{"compound": "orthorhombic Li₁₂As₂BiP", "space_group": "Imm2", "system": "uniaxial strain ∥ [010]: -2.4%", "method": "DFT (r2SCAN)", "remark": "doubtful", "hole conductivity effective mass (directional harmonic mean) [m₀]": 0.454}
{"compound": "Ca2TaHfO6", "space_group": "R3", "method": "hybrid DFT (HSE06)", "N(E) within ~0.2 eV of E_F [states/eV per atom]": 0.264}
{"compound": "tetragonal CuMoFe₂Pt₄", "space_group": "P4/mmm", "system": "(001) in-plane biaxial strain of +1.5%", "method": "TM", "net magnetization [μB/atom]": 0.88}
{"compound": "hexagonal NbCo₂", "space_group": "P6₃/mmc", "system": "(0001) in-plane biaxial strain of -0.8%", "method": "rVV10", "N(E) within ~0.4 eV of E_F [states/eV per atom]": 1.497, "highest spin magnetic moment among all atomic sites [Bohr magnetons]": 0.000}
{"compound": "monoclinic Na₂BiSbO₄", "space_group": "C2", "method": "r²SCAN+D3(BJ)", "remark": "doubtful: it includes the strain energy of another functional's geometry", "enthalpy of formation [eV atom⁻¹]": -1.59}
{"compound": "In5AlP6", "space_group": "Pm", "method": "DFT-PBEsol", "average volume per atom [Å^3/atom]": 24.5}
{"compound": "L12 VPd₃", "method": "MACE-MPA-0 (machine-learned potential)", "bulk modulus B [GPa]": 177, "observed": "VPd3 (I4/mmm): bulk modulus = 180.3 GPa (ultrasonic sound velocities at 10 MHz)"}
{"compound": "C26H16S2", "space_group": "P2/c", "method": "DFT (LDA)", "remark": "doubtful: it includes the strain energy of another functional's geometry", "enthalpy of formation [eV atom⁻¹]": 0.03}
{"compound": "Nb4Mo3Ru", "space_group": "Pmmm", "system": "+2% biaxial strain in the (001) plane", "method": "revTPSS", "calculated band gap [eV]": 0.00}
{"compound": "cubic PAuF₆", "space_group": "Fm3̄m", "method": "DFT-PBEsol", "remark": "doubtful", "hole conductivity effective mass (directional harmonic mean) [m₀]": 3.961}
{"compound": "tetragonal CsClF", "space_group": "I4/mmm", "method": "BEEF-vdW", "lowest zone-center optical phonon frequency (negative if imaginary) [cm^-1]": 34.87}
{"compound": "hexagonal Cu₆CoNi", "space_group": "P6̄m2", "method": "v2-sregTM", "N(E) within ~0.2 eV of E_F [states/eV per atom]": 0.501, "spin polarization around the Fermi energy [%]": -17.70, "highest spin magnetic moment among all atomic sites [Bohr magnetons]": 1.687}
{"compound": "rhombohedral PtNi₂Te₃Se₃", "space_group": "R3", "method": "r²SCAN+rVV10", "N(E) within ~0.2 eV of E_F [states/eV per atom]": 0.416}
{"compound": "PbHg2ZnTe4", "space_group": "R3m", "method": "PET-OMAD-S (machine-learned potential)", "enthalpy of formation [eV atom⁻¹]": -0.17}
{"compound": "monoclinic Hg₂SiGe₂", "space_group": "Cm", "system": "in the Sn₂SiGe₂ lattice", "method": "DFT (r2SCAN)", "N(E) within ~0.2 eV of E_F [states/eV per atom]": 0.403}
{"compound": "monoclinic ZrTiSe₂S₂", "space_group": "P2/m", "system": "(100) in-plane biaxial strain of +0.75%", "method": "HSE06+D3", "calculated band gap [eV]": 0.84}